Formula  Symmetry  Case  Functional  Result  measured
dipotassium peroxide (K2O2)  C2/m, monoclinic  -  HSE06  calculated minimum vertical gap between the valence and conduction bands 4.25 eV  -
SnSiF6  P1, triclinic  -  r2SCAN  ρ_calc 3.99 g/cm³; cohesion energy 4.67 eV per atom  -
PtPd2Te4  R-3m, rhombohedral  -  vdW-DF-cx  net magnetic moment μ 0.00 μ_B/atom  -
rhombohedral barium metatitanate  -  -  r2SCAN+rVV10  pressure derivative of the average refractive index (dn/dP) 13.24 10⁻³ per GPa; largest stress-optical coefficient 79.5 per TPa; highest AO figure of merit for longitudinal acoustic waves 30.96 10⁻¹⁵ s³/kg; maximum n⁷p²/(ρv) for Brillouin scattering 1276 10⁻⁹ m² s/kg  -
YAg2NaCl6  R-3, rhombohedral  temperature: 300  PET-OMAD, anharmonic (SCPH), static frequency at 300 K (on a structure that the potential relaxed and DFT didn't)  static frequency of the lowest Γ-point optical phonon at 300 K from SCPH with a machine-learned potential 27 cm^-1  -
Zr2TeS  P-6m2, hexagonal  -  r2SCAN  net magnetic moment μ 0.00 μ_B/atom  -
gamma-BeCu  -  -  r2SCAN  heat of formation -0.12 eV per atom  -
Ti3CaN4  R-3m, rhombohedral  -  r2SCAN  ρ_calc 4.78 g/cm³; E_compound − E_competing phases 13 meV/atom; cohesion energy 6.19 eV per atom; N(EF) 0.27 per eV per atom  -
CuYbSb2  P4/nmm, tetragonal  -  r2SCAN  mean atomic volume 22.8 Å³ per atom  -
GaOsRuNb  F-43m, cubic  -  r2SCAN  ρ_calc 12.76 g/cm³; cohesion energy 6.38 eV per atom; N(EF) 0.053 per eV per atom  -
CrLiTe2  P-3m1, trigonal  -  r2SCAN+rVV10  maximum eigenvalue of the hole effective-mass tensor 1.23 m0; separation ΔE between the top valence band and the next lower band at the hole band edge 0.27 eV; minimum energy separation to the next conduction band for states near the CBM 0.17 eV; minimum splitting between the top two valence bands near the VBM 0.01 eV  -
Nb2SrBa3O9  P-3m1, trigonal  -  r2SCAN+rVV10  mean atomic volume 15.4 Å³ per atom  Nb2SrBa3O9 (P63/mmc): volume = 16.33 Å³/atom (diffraction)